Computed values

DFT (PBEsol) predicts that Cd3HgS2Se2 (Pmm2) has a lattice constant a of 4.221 Å, a lattice constant b of 4.224 Å, a lattice constant c of 11.89 Å, a density of 5.951 g/cm³, a mean distance to the nearest neighbour of 2.568 Å and a shortest distance from Hg to its first shell of neighbours of 2.561 Å.
DFT (PBEsol) gives γ-F2Sn a lowest optical phonon at the zone centre (negative if imaginary) of 35.88 cm⁻¹, a mean electronic relative permittivity of 3.653, a long-wavelength refractive index (mean over directions) of 1.911 and a birefringence (extraordinary less ordinary index) of 0.006.
As measured, unstrained CsHgSbSe3 (Cmcm) has a band gap of 1.6 eV (powder, diffuse reflectance). WC predicts that CsHgSbSe3 (Cmc21) (+2% biaxial strain in the (100) plane) has a theoretical smallest direct gap of 1.105 eV.
DFT (PBEsol) predicts that FeInO3 (P63/mmc) (-2% biaxial strain in the (0001) plane) has a strain normal to the (0001) plane of 1.813 %.
HSE06@PBE gives AlGaN2 (Pm) (-0.75% biaxial strain in the (100) plane) a theoretical smallest direct gap of 3.734 eV.
DFT (PBE) gives BGaN3Sc (P3m1) (on the lattice of GaAlBN3) a theoretical smallest direct gap of 2.862 eV.
DFT (PBEsol) gives BaSi4Sr (I-4m2) (+0.75% biaxial strain in the (001) plane) a theoretical band gap of 0.0 eV.
DFT (PBE) gives AlMnO3 (P-1) a lattice constant a of 4.813 Å, a lattice constant b of 4.947 Å, a lattice constant c of 5.191 Å, a density of 4.471 g/cm³, a mean distance to the nearest neighbour of 1.874 Å and a shortest distance from Mn to its first shell of neighbours of 1.871 Å.
Experiment gives VC0.5 (alloy, orthorhombic, Pbcn) a band gap of 0 eV (a metal, no gap). DFT (PBEsol) gives CV2 (P-3m1) a theoretical band gap of 0.0 eV.
DFT (PBEsol) gives AsIn2P (P-4m2) (+2.25% uniaxial strain along [001]) an energy relative to the unstrained cell of 2.118 meV/atom and a uniaxial stress, positive in tension of 1.150 GPa.
GFN1-xTB (tight binding) gives SiSn (P63mc) a lowest optical phonon at the zone centre (negative if imaginary) of 25.25 cm⁻¹.
DFT (r2SCAN) gives HfO4Zr (Pc) (+1% biaxial strain in the (010) plane) a volume of 12 Å³ per atom.
In the lab, unstrained Br2Ca (Pnnm) shows a volume of 32.74 Å³/atom (diffraction). MACE-MPA-0 (machine-learned potential) gives rutile-type Br2Ca (-2% uniaxial strain along [110]) a volume of 34 Å³ per atom.
BLYP predicts that CrNb2Se4 (C2/m) (+2% uniaxial strain along [100]) (remark: doubtful) has a density of states within about 0.2 eV of the Fermi level of 1.049 states/eV per atom, an energy relative to the unstrained cell of 2.430 meV/atom and a uniaxial stress, positive in tension of 1.943 GPa.
PET-MAD-S 1.6 (machine-learned potential) gives AlCdS7Y3 (P63) (+0.75% biaxial strain in the (0001) plane) a volume of 22 Å³ per atom.
DFT (PBE) gives W4MoN5 (Amm2) (+1% uniaxial strain along [010]) a density of states within about 0.2 eV of the Fermi level of 0.537 states/eV per atom, an energy relative to the unstrained cell of 1.656 meV/atom and a uniaxial stress, positive in tension of 5.132 GPa.
PET-OMat-S (machine-learned potential) gives CGeSn6 (Cm) a lowest optical phonon at the zone centre (negative if imaginary) of 23.76 cm⁻¹.
PET-OMat-S+D3(BJ) (machine-learned potential) predicts that MnTe2Zn (Cm) has a shear modulus (Hill average) of 12.00 GPa, a Young's modulus (Hill average) of 32.97 GPa, a highest zone-centre vibration of the computed cell of 201.9 cm⁻¹, a Poisson's ratio (Hill average) of 0.374, a longitudinal speed of sound in a polycrystal of 3.350 km/s and a transverse speed of sound in a polycrystal of 1.504 km/s.
As measured, unstrained GeS2 (I-42d) has a = 5.48, c = 9.143 Å (diffraction). As measured, unstrained GeS2 (phase not stated) has a density of 3.01 g/cm³. DFT (PBEsol) gives GeS2-II (-1% biaxial strain in the (110) plane) a lattice constant a of 5.572 Å, a lattice constant c of 8.947 Å, a density of 3.271 g/cm³, a mean distance to the nearest neighbour of 2.234 Å, a shortest distance from S to its first shell of neighbours of 2.234 Å and a longest distance from S to its first shell of neighbours of 2.235 Å.
PET-OMat-S (machine-learned potential) gives AlScSi (P-6m2) a formation energy of -0.4 eV per atom.
MACE-MPA-0 (machine-learned potential) gives Al3N4Ti (Pm) (remark: without LO-TO splitting) a highest zone-center phonon of 630 cm⁻¹.
DFT (PBE) gives As3Nb5P3Ta (Cm) a density of states within about 0.4 eV of the Fermi level of 0.282 states/eV per atom.
HSE06@PBE gives an ultrathin sheet of GaIn3Se4 a theoretical smallest direct gap of 2.512 eV.
PBE+D3(BJ) predicts that S7SeTaW3 (P3m1) (-1.5% biaxial strain in the (0001) plane) has a lattice constant a of 3.158 Å, a lattice constant c of 24.42 Å, a density of 8.158 g/cm³, a mean distance to the nearest neighbour of 2.423 Å, a shortest distance from W to its first shell of neighbours of 2.399 Å and a longest distance from W to its first shell of neighbours of 2.523 Å.
DFT (r2SCAN) gives CeNiSn (P63/mmc) (at 1 GPa) a change in volume of -1.202 %.
SevenNet-l3i5+D3(BJ) (machine-learned potential) predicts that In8Te3Se3S2 (Pm) (+2% biaxial strain in the (001) plane) has an energy relative to the unstrained cell of 4.861 meV/atom and a mean in-plane stress, positive in tension of 1.220 GPa.
When Co3O4 (Fd-3m) is measured, the volume is 9.43 Å³/atom (296 K, diffraction). DFT (PBE) gives cubic Co3O4 a volume of 9 Å³ per atom.
DFT (PBE) predicts that AlGaO3 (R-3) has an electron effective mass of 0.31 electron masses.
DFT (PBEsol) gives GeNb2O6 (R3) an electron effective mass of 2.78 electron masses.
AM05 predicts that C2MgSc2 (P-6m2) (+1% biaxial strain in the (0001) plane, other dimensions held) has a lowest optical phonon at the zone centre (negative if imaginary) of 106.4 cm⁻¹.
DFT (PBE) gives BiCuOTe (P4/nmm) (remark: doubtful) a density of states within about 0.2 eV of the Fermi level of 0.069 states/eV per atom.
GFN1-xTB (tight binding) predicts that As6Ga5Sb (P31m) has an elastic constant C11 of 64.13 GPa, an elastic constant C12 of 61.64 GPa, an elastic constant C13 of 48.19 GPa, an elastic constant C33 of 71.54 GPa and an elastic constant C44 of 18.83 GPa.